First-principles data

## Sc2InN3 in No. 164, +0.5% uniaxial strain along [0001]
PBEsol results
frequency of the lowest Γ-point optical mode (negative values denote imaginary frequencies): 117.5 cm-1
directionally averaged lattice thermal conductivity κ_L at 300 K: 12.29 W/(m K)
lattice contribution to the thermal conductivity normal to the c axis at 300 K: 13.57 W/(m K)
c-axis lattice thermal conductivity at 300 K: 9.728 W/(m K)
mean phonon thermal conductivity κ_ph at 300 K, excluding phonon-isotope scattering: 12.30 W/(m K)

## CdAgPt2In2 in No. 115
r2SCAN results
remark: without LO-TO splitting
highest optical phonon frequency at Γ: 163 cm-1

## Gd3ScO in No. 221, at 4.5 GPa
SevenNet-0 (machine-learned potential) results
remark: not the ground state; without LO-TO splitting
highest optical phonon frequency at Γ: 179 cm-1

## IrNiPb4 in No. 123
PET-OMat-S (machine-learned potential) results
remark: without LO-TO splitting
highest optical phonon frequency at Γ: 113 cm-1

## 2H-CuGaO2 in No. 194
HSE06 results
calculated energy gap: 2.45 eV
measured: CuGaO2 (phase not stated): optical gap = 3.6 eV (direct absorption edge, at F and L points)

## ordered BaS0.25Se0.75 in No. 166
rev-vdW-DF2 results
effective mass of electrons: 0.41 m_e

## Sr2SF2 in P-3m1
HSE06 results
calculated energy gap: 4.55 eV

## CdCo3O4 in No. 160
PET-OMat-S (machine-learned potential) results
remark: not the ground state; without LO-TO splitting
highest optical phonon frequency at Γ: 536 cm-1

## InGaAlAs3 in No. 20
r2SCAN results
formation enthalpy: -0.48 eV/atom

## In3GaS2Se4 in No. 8
PBEsol results
mean electronic dielectric constant ε_∞: 5.587
isotropically averaged refractive index n(λ → ∞): 2.364

## WRe2S5Te in No. 156, on the lattice of WTa2S5Te
rVV10 results
frequency of the lowest Γ-point optical mode (negative values denote imaginary frequencies): 16.11 cm-1

## Sc2HfTe4 in No. 65
PET-OMat-S (machine-learned potential) results
remark: without LO-TO splitting
highest optical phonon frequency at Γ: 226 cm-1

## LuCoF6 in No. 148
r2SCAN results
volume: 14.4 Å³/atom

## Pt3Pd2Cu in No. 164
HSE06 results
formation enthalpy: -0.10 eV/atom

## B2 VRu in No. 221
PBEsol results
volume: 13.1 Å³/atom
measured: volume = 13.37 Å³/atom (diffraction)

## ZrMo3CN in Imm2
PBEsol results
volume: 12.7 Å³/atom

## In2Ga3As4Sb in No. 160, -2% biaxial strain in the (0001) plane
PBEsol results
volume: 25.3 Å³/atom

## TiMo2Si2C5 in No. 160
PBEsol results
elastic constant C33: 398.6 GPa
elastic constant C44: 40.93 GPa
Poisson's ratio (Hill): 0.355
longitudinal wave velocity of the polycrystalline aggregate: 7.786 km s⁻¹
transverse sound velocity v_t of the polycrystalline aggregate: 3.688 km s⁻¹
Debye temperature from elastic constants: 545.0 K

## Mg3Zn5Ge4 in P-43m
r2SCAN+D3(BJ)-ATM results
remark: doubtful: the cell and its end members may not have kept one structure
ΔE_mix vs. Fm-3m Mg2Ge and Fm-3m Zn2Ge: -13.00 meV atom⁻¹

## ReMoB2 in No. 38, on the lattice of ReCrB2
PBEsol results
frequency of the lowest Γ-point optical mode (negative values denote imaginary frequencies): 200.4 cm-1

## Zn2PbO4 in No. 227
r2SCAN results
formation enthalpy: -1.30 eV/atom

## Al5PAs2Sb2 in No. 44
PET-OMat-S (machine-learned potential) results
volume: 25.5 Å³/atom

## ZrVCo in No. 74
r2SCAN results
remark: doubtful: the cell and its end members may not have kept one structure
ΔE_mix vs. I4/mcm V2Co and I4/mcm Zr2Co: -69.79 meV atom⁻¹

## HfGa5 in Cmmm
vdW-DF3-opt2 results
calculated energy gap: 0.00 eV